{"compound": "Ag2LaLi2", "space_group": "I4/mmm, No. 139", "method": "r²SCAN", "computed band gap [eV]": 0.00}
{"compound": "Mn2Na2OSe2", "space_group": "I4/mmm, No. 139", "method": "r²SCAN+rVV10", "computed band gap [eV]": 1.45}
{"compound": "NaSnF3 (sodium trifluorostannate)", "space_group": "R3c, No. 161", "method": "DD-r²SCANH with spin-orbit coupling", "computed band gap [eV]": 6.92}
{"compound": "Rb2LiTaO4", "space_group": "Cmc21", "method": "G0W0 with spin-orbit coupling", "computed band gap [eV]": 6.50}
{"compound": "Fe6Li7O13", "space_group": "P1, No. 1", "method": "HSE06", "computed band gap [eV]": 1.45}
{"compound": "MoLiO3", "space_group": "P-1, No. 2", "method": "r²SCAN", "computed band gap [eV]": 0.00}
{"compound": "AuNaTe4", "space_group": "P2/c, No. 13", "method": "HSE06", "computed band gap [eV]": 0.85}
{"compound": "half-Heusler MgLiP", "expt.": "optical gap = 2.43 eV (taken as a direct gap, at an unstated temperature)", "method": "HSE06", "computed band gap [eV]": 2.15}